Calculations on pyrite-type RhSe2 with DFT (PBEsol) yield a N(E) within ~0.4 eV of EF of 0.659 states/eV per atom.
Calculations on Mg2HgZn2Te5 (space group R3m) with PET-OMat-S (machine-learned potential) yield a lowest zone-centre optic mode frequency (negative when imaginary) of 18.82 cm-1.
Calculations on half-Heusler PdYSb with DFT-LDA yield a calculated largest Eg near the Fermi energy of 0.233 eV and a calculated energy gap between occupied and unoccupied states of 0.233 eV.
With PBE+D3(BJ), we obtain for a freestanding sheet of vulcanite (CuTe) (number of layers: 3) a mean distance to the closest neighbouring atom of 2.591 angstrom, a thickness d from the bottommost to the topmost atom of 17.63 angstrom and a mean layer spacing of 6.854 angstrom.
With PBE+D3(BJ), we obtain for neutral F in an interstitial position (F_i) in SnSSe (space group No. 156) (24-atom supercell) a calculated largest Eg near the Fermi energy of 0.592 eV and a calculated energy gap between occupied and unoccupied states of 0.000 eV. When SnSSe (alloy, P-3m1) is measured, the band gap is 1.59 eV (nanostructure, diffuse reflectance).
With PET-MAD-S 1.6 (machine-learned potential), we obtain for Zr3Te2S (space group No. 155) a Hill shear modulus of 65.90 GPa, a Young's modulus (Voigt–Reuss–Hill average) of 163.1 GPa, a highest phonon frequency at q = 0 for the cell used in the calculation of 265.4 cm-1 and an energy relative to the composition-weighted average of ZrTe and ZrS in their P-6m2 forms of 110.9 meV per atom.
With DFT (PBE), we obtain for Sn6V6Y (space group No. 191) a N(E) within ~0.4 eV of EF of 0.687 states/eV per atom.
Calculations on neutral antisite S on the Pt sublattice (S_Pt) in PtSnS3Se (space group No. 46) (24-atom cell, chemical potentials of the pure elements) with DFT (PBE) yield a formation enthalpy of 2.85 eV.